| crystal | space group | case | theory | remark | result | measured |
|---|---|---|---|---|---|---|
| HgZnSeTe | Pmm2, orthorhombic | - | PBEsol+D3(BJ)+U | - | volume 27 Å³ per atom | - |
| CF5NS2 | P-1, triclinic | -1% biaxial strain in the (100) plane | HSE06+D3 | doubtful | hole mass (harmonic mean over directions) 5.862 m_e | - |
| InGa4AlP6 | Pmm2, orthorhombic | - | DFT-PBEsol | - | energy of formation -0.4 eV per atom | - |
| C6H5ClN2 | P-1, triclinic | - | HSE06+D3 | - | volume 12 Å³ per atom | volume 12.61 Å³/atom (123 K, diffraction) |
| Al5N3P2 | I4/mmm, tetragonal | - | SOGGA | - | density of states within about 0.2 eV of the Fermi level 0.148 states/eV per atom | - |
| IrTl2BiO8 | Cmmm, orthorhombic | - | DFT-PBEsol | - | theoretical band gap 0.0 eV | - |
| Nb2Re2Se5Te3 | P3m1, trigonal | - | PET-OMat-S (machine-learned potential) | doubtful: it includes the strain energy of another functional's geometry | energy of formation -0.3 eV per atom | - |
| Cr2FeGa | F-43m, cubic | - | PET-OMat-S (machine-learned potential) | - | shear modulus (Hill average) 68.69 GPa; Young's modulus (Hill average) 176.8 GPa; elastic constant C11 188.6 GPa; elastic constant C12 113.3 GPa; elastic constant C44 102.7 GPa; Poisson's ratio (Hill average) 0.287 | - |
| BaYCu2Ga2 | P-3m1, trigonal | +1.2% uniaxial strain along [1-100] | PET-OMat-S (machine-learned potential) | - | volume 23 Å³ per atom | - |
| Cs4Mg2Cd2BiSb3 | Fmm2, orthorhombic | at 1.5 GPa | TASK | - | theoretical band gap 1.1 eV | - |
| IrRhZnAl | P4222, tetragonal | - | DFT-HSE06 | doubtful: it includes the strain energy of another functional's geometry | energy relative to the F-43m order 3.249 meV/atom | - |
| NiPtO3 | R-3 | - | DFT-PBEsol | doubtful | mean electron mass 2.74 electron masses | - |
| ZrVMo2N4 | P2/m, monoclinic | P2/m order with 44% unlike pairs | DFT-r2SCAN | - | density of states within about 0.4 eV of the Fermi level 0.463 states/eV per atom | - |
| NiAs-type TiTe | P63/mmc | at 3 GPa | PBEsol+DMFT | - | largest lasting moment of a d shell in the paramagnet 0.296 μB; largest instantaneous moment of a d shell 1.747 μB; mass enhancement of the quasiparticles 1.375 | - |
| Co3AuNi4 | Cm, monoclinic | - | PET-OMat-S (machine-learned potential) | - | bulk modulus 181 GPa | - |
| AgCuAl2S4 | I-42m | at 10 GPa | SOGGA | - | volume 17 Å³ per atom | - |